Simulation summary

DFT-r2SCAN gives LiNbO3-type SnMgO3 a C11 of 314 GPa, a C12 of 121 GPa, a C13 of 107 GPa, a C33 of 288 GPa, a C44 of 102 GPa and a C14 of 2.4 GPa.
r²SCAN+rVV10 gives monoclinic Rb6IBr5 (C2/m, #12) a phonon free energy at 50 K of 11 meV/atom, a phonon free energy at 100 K of 0.0 meV/atom, a phonon free energy at 200 K of -38 meV/atom, a phonon free energy at 298 K of -88 meV/atom, a phonon free energy at 600 K of -285 meV/atom and a phonon free energy at 1000 K of -608 meV/atom.
PBEsol+SOC gives Sc3RuPt2Ga3 (P-62m) an energy below which phonons contribute half of the electrical resistivity at 77 K of 11 meV.
HSE06+SOC gives holes in BiGeTe3 (P-31m) a max. power factor/τ (Seebeck magnitude ≥ 100 μV/K, T = 300 K) of 6.5 ×10¹⁰ W/(m K² s) and a max. power factor/τ (Seebeck magnitude ≥ 100 μV/K, T = 600 K) of 20 ×10¹⁰ W/(m K² s).
DFT-r2SCAN gives rhombohedral AlInZn3O6 (R3m, #160) an isochoric specific heat capacity (298 K) of 0.482 J/(g K).
DFT-r2SCAN predicts that hexagonal AlMgY3S7 (P6_3, #173) (300 K) has a heat-carrier mean free path (median) of 34 nm, a median group velocity of heat-carrying phonons of 2.9 km s⁻¹ and a τ_median of heat-conducting phonons of 9.3 ps.
r²SCAN+rVV10 predicts that Bi2OSe2 (P4/nmm) has an average phonon frequency of the Bi atoms of 81 1/cm, an average phonon frequency of the O atoms of 330 1/cm and an average phonon frequency of the Se atoms of 118 1/cm.
DFT-r2SCAN gives orthorhombic In2CaO4 (Pnma, #62) (remark: without LO-TO splitting) a maximum zone-center phonon frequency (no LO-TO splitting) of 656 1/cm.
As measured, NdFeO3 (Pnma) has an electronic permittivity of 5.53 (orthorhombic perovskite, single crystal, along b, 300 K, IR reflectivity above phonon frequencies) and a size of the birefringence of 0.08 (single crystal, at 0-2.0 THz, between a and c axes, negligible temperature dependence, THz time-domain spectroscopy). DFT-HSE06 gives NdFeO3 (Pnma) an electronic contribution to the dielectric constant of 5.13, an index of refraction of 2.27, a birefringence δ of 0.027, a sub-gap reflectivity R of 0.150 and an electronic polarizability αe of 8.26 Å³ per formula unit.
r²SCAN+SOC predicts that electrons in hexagonal Mg3BO6H3 (P6_3/m, #176) has a thermoelectric power at 600 K and a carrier density of 1e+18 cm⁻³ of -555 μV K⁻¹, a thermoelectric power at 600 K and a carrier density of 1e+19 cm⁻³ of -358 μV K⁻¹, a thermoelectric power at 600 K and a carrier density of 1e+20 cm⁻³ of -173 μV K⁻¹ and a thermoelectric power at 600 K and a carrier density of 1e+21 cm⁻³ of -44 μV K⁻¹.
DFT-HSE06 gives holes in tetragonal AgErS2 (I4_1md, #109) a thermoelectric power at 900 K and a carrier density of 1e+18 cm⁻³ of 688 μV K⁻¹, a thermoelectric power at 900 K and a carrier density of 1e+19 cm⁻³ of 490 μV K⁻¹, a thermoelectric power at 900 K and a carrier density of 1e+20 cm⁻³ of 293 μV K⁻¹ and a thermoelectric power at 900 K and a carrier density of 1e+21 cm⁻³ of 104 μV K⁻¹.
HSE06+SOC predicts that holes in monoclinic ZrSrSiO5 (C2/c, #15) has a thermoelectric power at 900 K and a carrier density of 1e+18 cm⁻³ of 829 μV K⁻¹, a thermoelectric power at 900 K and a carrier density of 1e+19 cm⁻³ of 630 μV K⁻¹, a thermoelectric power at 900 K and a carrier density of 1e+20 cm⁻³ of 432 μV K⁻¹ and a thermoelectric power at 900 K and a carrier density of 1e+21 cm⁻³ of 233 μV K⁻¹.
HSE06+SOC predicts that electrons in trigonal La2GeI2 (P-3m1, #164) has a thermoelectric power at 300 K and a carrier density of 1e+18 cm⁻³ of -506 μV K⁻¹, a thermoelectric power at 300 K and a carrier density of 1e+19 cm⁻³ of -310 μV K⁻¹, a thermoelectric power at 300 K and a carrier density of 1e+20 cm⁻³ of -137 μV K⁻¹ and a thermoelectric power at 300 K and a carrier density of 1e+21 cm⁻³ of -31 μV K⁻¹.
DFT-r2SCAN predicts that Ca3Fe2N4 (Imm2) (at 300 K) has a frequency at 50% cumulative lattice thermal conductivity for 100 nm grains of 86 1/cm and a frequency at 90% cumulative lattice thermal conductivity for 100 nm grains of 222 1/cm.
DFT-r2SCAN predicts that Pb2TiO4 (Pnma) has a heat of formation of -2.07 eV per atom.
r²SCAN+rVV10 and r²SCAN predicts that Ba2HfTe2S2 (I4/mmm) has a position of the strongest infrared absorption band of 320 1/cm, an IIR of the strongest band of 2124 km/mol, a total infrared intensity of 4361 km/mol and a maximum polar-mode LO frequency ωLO of 377 1/cm.